B2O3 (No. 118)
functional: hybrid DFT (HSE06)
cell volume per atom: 13.1 A^3/atom
lab value: B2O3 (P3121): volume = 9.05 Å³/atom (diffraction)

hollandite Mo4KO8 (No. 87)
functional: DFT (r2SCAN)
cell volume per atom: 11.2 A^3/atom

LaPt2Sn2 (Pmmn)
functional: DFT (r2SCAN)
cell volume per atom: 23.3 A^3/atom

ordered K0.5Na0.5MnO2 (No. 6)
functional: r2SCAN+U+rVV10
cell volume per atom: 12.1 A^3/atom

α-GaGeTe
functional: r2SCANh
cell volume per atom: 28.5 A^3/atom

MnV2O4 (Fd-3m)
functional: DFT (r2SCAN)
cell volume per atom: 10.8 A^3/atom
lab value: volume = 11.04 Å³/atom (diffraction)

Nb2Tl5S4Cl9 (No. 71)
functional: r2SCAN+rVV10
cell volume per atom: 25.6 A^3/atom

CuYS2 (No. 166)
functional: DFT-PBE
cell volume per atom: 25.8 A^3/atom
lab value: CuYS2 (Pnma): volume = 21.06 Å³/atom (diffraction)

HgCs3Cl5 (No. 140)
functional: r2SCAN+rVV10
cell volume per atom: 34.5 A^3/atom

ZnAg2SiS4 (No. 7)
functional: DFT-PBE
cell volume per atom: 21.4 A^3/atom

Al2Fe3Ge3 (No. 2)
functional: DFT (LDA)
cell volume per atom: 12.6 A^3/atom

beta-FeNaO2
functional: PBE0
cell volume per atom: 13.6 A^3/atom
lab value: volume = 13.60 Å³/atom (diffraction)

GaSi4P (No. 156)
functional: r2SCAN+rVV10
cell volume per atom: 20.1 A^3/atom

ordered Mg0.5Cd0.5O (No. 123)
functional: DFT (r2SCAN)
cell volume per atom: 11.6 A^3/atom

BaNd2NiO5 (Immm)
functional: r2SCAN+rVV10
cell volume per atom: 14.6 A^3/atom
lab value: volume = 14.70 Å³/atom (diffraction)

cubic AlP
functional: r2SCANh
cell volume per atom: 20.5 A^3/atom